Simulation summary

HSE run on B1 table salt, -1.5% biaxial strain in the (001) plane finished: calculated min. direct gap = 6.703 eV; vs experiment: unstrained NaCl (Fm-3m): band gap = 8.75 eV (at an uncertain temperature)
r²SCAN run on PdAgSn2 (P-3m1, No. 164), on the lattice of PdNiSn2 finished: electronic DOS in a window of about ±0.2 eV centered on the Fermi energy = 0.283 states/eV per atom, mean Fermi velocity ⟨vF⟩ = 11.62 10⁵ m/s, free-carrier plasma energy averaged over all directions = 7.816 eV, Drude plasma frequency for light polarized in the basal plane = 8.326 eV, bare c-axis plasma frequency ωp,c = 6.681 eV, direction-averaged ρλ = 10.22 10⁻¹⁶ Ω m²